Simulation summary

[TM] Fe-Ni-Al compound Fe5Ni6Al (Immm): magnetization M = 1.33 μB/atom
[SCAN] Sc-Co-Ga compound Sc5CoGa4 (P4/mmm), (001) plane strained biaxially by -1%: magnetization M = 0.06 μB/atom
[PBEsol] Mn-Ir-Zn compound MnIrZn4 (Immm) (remark: not the ground state): magnetization M = 0.63 μB/atom
[r2SCAN] Ni-Au compound Ni3Au4 (I4/mmm), +1.2% uniaxial strain parallel to [100]: magnetization M = 0.17 μB/atom
[PBEsol] Y-Fe-Mg compound Y3FeMg5 (P-62m), same cell size and shape as Y3FeIn5: magnetization M = 0.30 μB/atom
[PBEsol+SOC] potassium sodium uranium chloride KNaUCl6 (Cm): magnetization M = 0.18 μB/atom
[optPBE-vdW] ZrMn6GaSn5 (P-6m2), on the lattice of ZrMn6GaPb5: magnetization M = 1.05 μB/atom
[PBEsol] Cr-Ru-Fe-Ga compound CrRuFeGa (F-43m), same cell size and shape as CrRuFeAl: magnetization M = 0.26 μB/atom
[mBEEF] Ni-Ag-Cu compound Ni3AgCu2 (P3m1): magnetization M = 0.34 μB/atom
[rVV10] titanium iron nitride TiFeN (P4/nmm), 90° spiral spin structure: magnetization M = 0.00 μB/atom
[LDA] Mn3AsCl2Br (Pm), -1% biaxial strain in the (010) plane: magnetization M = 2.05 μB/atom
[r2SCAN+SOC] Pb2RuTaO6 (P4/mmm): magnetization M = 0.10 μB/atom
[HSE06] Pu2SOCl2 (P-4m2): magnetization M = 1.67 μB/atom
[r2SCAN+D3(BJ)] V2ReS3Se3 (Cm), same cell size and shape as Mo2ReS3Se3: magnetization M = 0.11 μB/atom
[GAM] Co4FePtNi12 (P-1), +2% uniaxial strain along [100]: magnetization M = 1.04 μB/atom
[HSE06] C15 TaCo2 (Fd-3m): magnetization M = 1.68 μB/atom
[BEEF-vdW] Hf-Ir-Mn compound Hf2Ir5Mn (Amm2): magnetization M = 0.42 μB/atom
[HSE06] Co3AgCu4 (Cm), +2.25% shear strain between [100] and [010] (remark: doubtful: the cells may be in different spin or electronic states, so their differences needn't come from the stated change): magnetization M = 0.74 μB/atom
[LDA] Co-Ni compound Co3Ni (R-3m), under biaxial strain of +3% in the (0001) plane, other dimensions fixed: magnetization M = 1.37 μB/atom
[PBEsol] BaCaRuBO6 (F-43m) (remark: not the ground state): magnetization M = 0.11 μB/atom
[PBEsol] La2Fe17 (R-3m), +2% biaxial strain in the (0001) plane, other dimensions held: magnetization M = 1.84 μB/atom
[HSE06+D3(BJ)] PtNO2F6 (Cmmm), 2 GPa: magnetization M = 0.10 μB/atom
[PBEsol] europium cobalt ruthenium silicide Eu2Co3RuSi4 (C222), +2% uniaxial strain parallel to [010]: magnetization M = 1.36 μB/atom
[LDA] Fe3Al (Fm-3m), -2.4% uniaxial strain along [111]: magnetization M = 0.77 μB/atom [lab value: unstrained Fe3Al (Fm-3m): saturation moment per atom 1.3 μB]
[r2SCAN] niobium titanium chromium nitride Nb2TiCrN4 (Imma): magnetization M = 0.32 μB/atom
[LDA] Pu4SeS3 (Pm-3m), (001) plane strained biaxially by +1.6%: magnetization M = 2.72 μB/atom
[PBEsol] ZrTiFe7 (Cm): magnetization M = 1.29 μB/atom
[HISS] iron ruthenium silicide Fe5Ru4Si3 (Imm2): magnetization M = 1.34 μB/atom
[r2SCAN] cubic perovskite SrFeO3 (Pm-3m), +2% biaxial strain in the (111) plane: magnetization M = 0.79 μB/atom [lab value: unstrained SrFeO3 (Pm-3m): saturation moment per atom 0.7 μB (in a saturating field, 4 K, pulsed-field magnetization along [111])]
[optB86b-vdW+SOC] Mo-Co-Pt compound MoCo2Pt (P4/mmm): magnetization M = 0.10 μB/atom
[PBEsol+U] defect chalcopyrite MnGa2Se4, ferromagnetic alignment: magnetization M = 0.71 μB/atom
[r2SCAN] Ti5MoFe6 (Immm) (remark: doubtful): magnetization M = 0.18 μB/atom